Computed values

Crystal	Space group	Case	lab value	Method	Remark	Magnetic moment [μB per atom]
HfCrN2	P-6m2	-	-	LAK	-	0.5
Co2OS	R-3m	spins alternating (0001) planes	-	DFT-PBEsol	-	0.0
Co2 Fe3	Fmmm	-	-	DFT (LDA)	-	2.1
L12 Ni3Pt	-	-	saturation moment per atom 0.38 μB (Cu3Au type (L1_2), ordered, annealed, ordered; extrapolated to 0 K)	LAK	-	0.8
Cu1 Fe2 Li1 O6	R32	-	-	AM05	not the ground state	0.5
Fe1 Pd1 Pt2	P4/mmm	fixed FePdNi2 cell	-	DFT (LDA)	-	0.9
Mn1 Zn3	Pm-3m	fixed Ni3Mn cell	-	DFT (LDA)	-	0.3
Al1 Bi2 Fe1 S6	R3	-	-	rSCAN	-	0.5
Mn2SeTe	P4mm	-	-	rev-vdW-DF2	-	0.7
CrNbO4 (chromium niobate)	Cmcm	fixed CrVO4 cell	-	DFT-PBEsol	-	0.5
Cd5 Co5 Sr2	P-6m2	fixed Sr2Pt5Cd5 cell	-	AM05	-	0.6
Ni5CrO8	R-3m	-	-	DFT (r2SCAN)	-	0.9
Mg4CePtAg2	R-3m	-1% uniaxial strain along [11-20]	-	DFT-PBEsol	-	0.1
Hf1 Nb1 O6 Ti1	Imm2	-	-	DFT (r2SCAN)	-	0.1
KLaRu2O6	P4/mmm	-	-	DFT (r2SCAN)	doubtful	0.4
K1 Li2 Mn1 O3	Cmcm	-	-	PBE+U	-	0.0
As2 Mn1 Ni1 S6	C2	fixed MnNiP2S6 cell	-	rev-vdW-DF2	-	0.1
Re2 S3 Se1	P3m1	-	-	DFT (r2SCAN)	-	0.3
TiAl3-type VPt3	-	uniaxial ε_[110] = -3%, ε⊥ = 0	unstrained VPt3 (I4/mmm): saturation moment per atom 0.025 μB (4.2 K, high-field magnetization to 150 kOe)	optB88-vdW	-	0.1
Eu2 O3 Zn1	C2/c	-	-	PBE+U	-	2.3
EuCo6Sn6	P6/mmm	-	-	PBE+U	-	0.5
Al5 Co4 Ni1	P4/m	-3.6% (001) biaxial strain, out-of-plane dimension fixed	-	PW91	-	0.1
Ni1 W3	Fm-3m	fixed TaW3 cell	-	DFT-PBE	-	0.0
BaCoF4	Cmc21	-	-	PBE+U	-	0.0
τ-boride Ti2Co21B6	-	-	-	DFT-PBE	-	0.7
Li1 O6 Ti1 V2	Cm	-2.4% isotropic strain within the (100) plane	-	DFT-PBEsol	-	0.3
Bi1 Cl2 Pr1 Te2	P4mm	+1% strain applied along the [110] axis	-	DFT (r2SCAN)	-	0.3
TiCoPtAl	Pmmm	-	-	revPBE	-	0.3
F6 Li1 Sn1 V1	P312	-	-	PBE+U	-	0.2
HfZr2TiS8	Pmm2	-	-	hybrid DFT (HSE06)	-	0.0
CaMnSe3	I4/m	+1.5% biaxial strain in the (110) plane	-	DFT-PBE	not the ground state; doubtful: the cells may differ in a second way, such as a distortion that only some of them made, so their differences needn't come from the stated change	0.1
Co1 Fe3 Ni8	P2/m	+2.25% strain applied along the [001] axis	-	DFT (LDA)	-	1.3